[DFT-r2SCAN] niobium iron germanide NbFeGe (P-62m): volume = 14.7 Å³/atom
[r²SCAN+U] MgCoAs2O7 (C2): total magnetic moment per atom = 0.00 μB/atom
[DFT-r2SCAN] hexagonal InGaO3 (P63/mmc): B0 = 198 GPa
[DFT-r2SCAN] CdIn4Sb4S (Imm2): volume = 33.1 Å³/atom
[DFT-HSE06] potassium scandium fluoride KSc2F7 (Cmmm): calculated Eg (direct) = 8.43 eV
[HSE06+D3] tetraarsenic trisulfide (Pnma): volume = 24.3 Å³/atom [experimental value: volume 26.28 Å³/atom (diffraction)]
[DFT-r2SCAN] beta-divanadium nitride: B0 = 287 GPa
[DFT-r2SCAN] hafnium tantalum germanide Hf2TaGe2 (P4/mbm): formation energy per atom = -0.70 eV atom⁻¹
[DFT-r2SCAN] rubidium cobalt hydride RbCoH3 (P6_3/mmc): energy cost of H2 loss = 0.39 eV per molecule, mass of H2 liberated in step 1 per unit mass of starting material = 0.68 %
[DFT-r2SCAN] intermetallic Sr3Ni4Zn4(121) surface (Immm), spin polarization neglected: work function Φ = 3.12 eV
[DFT-r2SCAN] barium calcium oxide Ba3CaO4 (Amm2), (100) surface: surface energy γ = 0.38 J/m2
[diffusion Monte Carlo on cohesion (with LDA's fixed nodes, against r²SCAN)] c-boron nitride: diffusion Monte Carlo correction to the cohesive energy = 0.01 eV atom⁻¹
[PBEsol+DMFT at 600 K with J = 0 eV and a fixed double counting] L11 NiCu (R-3m), j: 0.0, double counting: fixed, bands: pbesol, kelvin: 600: smaller of the magnetic-ion shares of the valence and conduction band edge states in DMFT, taken as 0 when no gap exists or a wide band sets it = 0.00 %
[diffusion Monte Carlo on cohesion (with LDA's fixed nodes)] C2AS (P-42_1m): diffusion Monte Carlo cohesive energy = 6.234 eV atom⁻¹
[derived from AFQMC on cohesion (with the RPA's size correction)] Si(CN2)2 (Pn-3m): correlation contribution to E_coh = 2.20 eV atom⁻¹
[DFT-r2SCAN] potassium lithium manganese hydride K2LiMnH6 (P-3m1): shear modulus μ = 11 GPa, E-modulus = 28 GPa